Calculations on Sn2As2Te5 (P-3m1) with DFT-HSE06 yield a calculated direct gap E<sub>g</sub>^dir of 0.31 eV and a calculated band-gap energy (incl. SOC) of 0.14 eV.

With r²SCAN+rVV10, we obtain for ZnC<sub>6</sub>O<sub>3</sub>NH<sub>14</sub>Cl (P-1) an E<sub>form</sub> of -0.46 eV per atom.

With DFT-r2SCAN, we obtain for Hf<sub>7</sub>N (R-3) a calculated energy band gap of 0.00 eV.

Calculations on the (311) surface of La2Rh6P (Fm-3m) with DFT-r2SCAN yield a vacuum work function of 3.73 eV.

With DFT-r2SCAN, we obtain for Ruddlesden-Popper SrLa<sub>2</sub>Al<sub>2</sub>O<sub>7</sub> (I4/mmm) a net magnetic moment μ of 0.00 Bohr magnetons per atom.

Calculations on the (11-24) surface of SrLaAl (P63/mmc) with DFT-r2SCAN yield a surface energy per unit area of 0.75 J/m^2.

Calculations on epsilon-InSe with r²SCAN+rVV10 yield a calculated direct gap E<sub>g</sub>^dir of 0.80 eV. When it is measured, the band gap is 1.31 eV (4 K, near-band-edge photoluminescence peak).

With DFT-r2SCAN, we obtain for U2Ir3Ga (P63/mmc) an E<sub>form</sub> of -0.75 eV per atom.

Calculations on a (0001)-oriented surface of Ta<sub>2</sub>GaC MAX phase (P6<sub>3</sub>/mmc) with the study of adsorption in HSE06+D4 (starting from r²SCAN's structures) (remark: on one of two sides that nearly tie) yield a H<sub>2</sub>O adsorption energy (HSE06+D4) of -0.82 eV.

With DFT-r2SCAN, we obtain for SrCa7V8O16 (C2) an average volume per atom of 11.6 Å^3/atom.

With DFT-r2SCAN, we obtain for Ca<sub>2</sub>MnPt<sub>2</sub> (Immm) a shear modulus of elasticity of 37 GPa and a Young's modulus of elasticity of 95 GPa.

Calculations on Mg<sub>2</sub>Ga<sub>2</sub>Se<sub>5</sub> (P-3m1) with the RPA on parting layers (on PBEsol's orbitals, with r²SCAN+rVV10's spacing and relaxation) yield an E<sub>exf</sub> (RPA) of 13.3 meV/Å^2.

With DFT-r2SCAN, we obtain for a (021)-oriented surface of Ta<sub>8</sub>Nb<sub>3</sub>W<sub>2</sub> (P-1) a vacuum work function of 4.75 eV.

Calculations on the (10-14) surface of geikielite (MgTiO3) (R-3) with HSE06, as a correction to r²SCAN+rVV10 (remark: about 1.6 eV less on a face of like energy) yield a HSE06 ionization potential of 8.43 eV and an EA (HSE06) of 3.10 eV.

Calculations on YTiSbO<sub>6</sub> (P312) with DD-r²SCANH with spin-orbit coupling yield a calculated energy band gap of 5.57 eV.

With r²SCAN+U, we obtain for a (100)-oriented surface of rock salt MgO an IP of 5.44 eV. When it is measured, the ionisation energy is 6.7 eV (rock-salt, (100) face).

With DFT-r2SCAN, we obtain for Y<sub>8</sub>CoNi<sub>8</sub>Bi<sub>7</sub> (F-43m) a saturation magnetic polarisation J<sub>s</sub> of 0.00 T.

Calculations on ScCu<sub>3</sub>Al<sub>2</sub> (P6<sub>3</sub>/mmc) with DFT-r2SCAN yield a density of 5.53 g/cm^3, a decomposition energy ΔE<sub>d</sub> (compound minus competing phases) of 36 meV/atom, an E<sub>coh</sub> of 4.18 eV per atom and a density of states at the Fermi level of 0.26 per eV per atom.

With DFT-r2SCAN, we obtain for a (201)-oriented surface of Ba<sub>4</sub>Al<sub>2</sub>Te<sub>2</sub>S<sub>5</sub> (P4/mbm) a surface energy per unit area of 0.57 J/m^2.

Calculations on Nd<sub>2</sub>NiMnO<sub>6</sub> double perovskite with r²SCAN+U yield a shear modulus of elasticity of 85 GPa and a Young's modulus of elasticity of 220 GPa.

With DFT-r2SCAN, we obtain for a (110)-oriented surface of BaPdGe (P2<sub>1</sub>3) (remark: on (110), next to Pd) a dissociation barrier of adsorbed H<sub>2</sub> (r2SCAN) of 0.00 eV.

With DFT-r2SCAN, we obtain for a neutral O vacancy in Bi2WO6 (C2/m) (O-rich) a formation energy of 3.80 eV.

With the Bethe-Salpeter equation (on r²SCAN's bands), we obtain for PbHf24Si7O64 (P-42m) (gap: HSE06) a S<sub>1</sub> exciton binding energy (BSE) of 0.634 eV and a singlet–triplet exchange splitting of the lowest exciton of 277.7 meV.

Calculations on a (001)-oriented surface of Pd<sub>5</sub>SnSi (P4/mmm) with DFT-r2SCAN yield a r2SCAN E<sub>ads</sub>(H<sub>2</sub>S, molecular) of -0.66 eV.

Calculations on a (111)-oriented surface of ThCu<sub>2</sub>Ge<sub>2</sub> (C2/m) with DFT-r2SCAN yield a surface energy per unit area of 1.28 J/m^2.

Calculations on the (001) surface of Gd2Tl3Sn3 (Pmmm) with RPBE (remark: on the GdSn side of (001), next to Gd and Sn) yield a RPBE activation energy for H<sub>2</sub> dissociation from the gas phase of 0.74 eV and a DFT-RPBE transition state energy for dissociative chemisorption of H<sub>2</sub> of 0.74 eV.

Calculations on TiMoB<sub>2</sub> (Amm2) with DFT-r2SCAN yield an average volume per atom of 10.3 Å^3/atom.

With r²SCAN+rVV10, we obtain for LiCu<sub>3</sub>TiTe<sub>4</sub> (P-43m) a density of 5.68 g/cm^3, a decomposition energy ΔE<sub>d</sub> (compound minus competing phases) of 16 meV/atom and an E<sub>coh</sub> of 3.73 eV per atom.

Calculations on ordered Cd<sub>0.75</sub>Zn<sub>0.25</sub>S (P-43m) with DD-RSH-CAM with spin-orbit coupling yield a calculated energy band gap of 2.94 eV.

With DFT-r2SCAN, we obtain for a (110)-oriented surface of ordered In<sub>0.75</sub>Ga<sub>0.25</sub>P (P-43m) a surface energy per unit area of 0.74 J/m^2.

Calculations on CuSnF<sub>6</sub> (P-1) with r²SCAN+rVV10 yield an E<sub>form</sub> of -2.41 eV per atom.

With DFT-r2SCAN, we obtain for the (110) surface of Ba5(BO3)3(CN) (C2221) a surface energy per unit area of 0.69 J/m^2.